DFT results

cubic Hf₄CN₃ in Pm3̄m, #221, C-site P, 12.5% P-doped by GGA-PBE => unit cell dimension a 4.586 Å, avg. dopant–NN distance (6 neighbors) 2.433 Å, volume change per atom 1.562 %
monoclinic Mn₂SiGe in P2₁, #4, (100) surface, 13.8 Å thick film by GGA-PBE => theoretical energy gap 0.00 eV
rhombohedral V₂O₃ by PBEsol+U (remark: doubtful: the result may owe much to the strain of another method's geometry) => magnetization M 0.80 μB per atom
antifluorite K₂S, (111) surface, 12.9 Å thick film by r²SCAN => average nearest-neighbor distance 3.202 Å, geometric slab thickness excluding atomic radii 10.66 Å, closest atom–atom distance 3.198 Å
hexagonal GeO₂, O-site Br, substitution level 1/18 by GGA-PBEsol (remark: doubtful: it includes the strain energy of another functional's geometry) => substitution energy E_sub 3.64 eV
rhombohedral GaAlO₃ in R3̄, #148, (112̄0) surface, 7.4 Å thick film by revPBE+D3(BJ) => ionisation energy 6.92 eV
HfTa2C3, (001) film, about 10 Å thick ({110} on the underlying cubic axes), with W for the outermost Ta by GGA-PBE => mean density of states in a window of roughly ±0.2 eV centred on E_F 0.340 states/eV per atom
trigonal HfZrN₂ in P3̄m1, #164, Zr-site Sc, substitution level 1/8 by LDA => mean density of states in a window of roughly ±0.4 eV centred on E_F 0.250 states/eV per atom
orthorhombic In₅Sb₄Bi in Imm2, #44 by MACE-MPA-0 (machine-learned potential) => volume per atom 36.7 Å³/atom
wurtzite GaP in P6₃mc, #186, (112̄0) surface, 7.8 Å thick film by PBEsol+D3(BJ) => ionisation energy 5.54 eV [experimental value: GaP (F-43m): ionisation energy 6.01 eV]
Fe3Co5Pt2 in P4/mmm by r²SCAN (remark: doubtful: it includes the strain energy of another functional's geometry) => formation energy per atom -0.18 eV/atom
tetragonal TiTaAl₆ in P4/mmm, #123, neutral Ta vacancy, 32 atoms per supercell, pure elements as reference by WC (remark: doubtful: it includes the strain energy of another functional's geometry) => defect formation energy 1.67 eV
cubic LiLu₂Pt in Fm3̄m, #225 by GGA-PBEsol => volume per atom 19.6 Å³/atom
hexagonal NbMoS₄ in P6̄m2, #187 by LAK (remark: doubtful) => mean density of states in a window of roughly ±0.4 eV centred on E_F 0.347 states/eV per atom
hexagonal NbW₂CN₂ in P6̄m2, #187, W-site Ta, ε_biaxial = -2.4%, strain plane (0001) in the ordered-cell basis, doping level 1/8 by PET-MAD-S 1.6 (machine-learned potential) => substitution energy E_sub -1.64 eV
rhombohedral Mg₂GeSiO₆ in R3, #146, neutral Mg vacancy (site 1 of 2), 40 atoms per supercell, pure elements as reference by MACE-MPA-0 (machine-learned potential) => defect formation energy 7.24 eV
orthorhombic RbAuS in Cmcm, #63, (100) surface, 9.9 Å thick film by GGA-PBEsol => EA 2.31 eV
trigonal VAlBi in P3₁12, #151, (0001) surface, 12.1 Å thick film by vdW-DF-cx (remark: doubtful) => electron work function 3.88 eV
Ta5NbN6 in P-62m by GGA-PBEsol => volume per atom 11.2 Å³/atom
rhombohedral HfTa₄C₅ in R3̄m, #166, Hf-site Zr, substitution level 1/4 by r²SCAN => mean density of states in a window of roughly ±0.4 eV centred on E_F 0.274 states/eV per atom
triclinic Si₇CGe₆ in P1, #1, neutral Si vacancy (site 5 of 7), calculated in a cell of 28 atoms by LDA => maximum displacement of a host atom from its unrelaxed position 0.565 Å
tetragonal Cd₂TeSe in P4̄m2, #115 by PET-OMat-S+D3(BJ) (machine-learned potential) => volume per atom 31.6 Å³/atom
trigonal Ta₂NbC₃ in P3̄m1, #164, (101̄0) surface, 5.4 Å thick film by MACE-MPA-0 (machine-learned potential) => surface formation energy 3.01 J m-2
MgSiN2 in P3m1, (11-20) surface, 4.7 Å film by PBE0@PBE => theoretical energy gap 3.52 eV [experimental value: bulk MgSiN2 (wurtzite-type superstructure, orthorhombic, Pna21): band gap 5.6 eV (powder, X-ray absorption and emission spectroscopy)]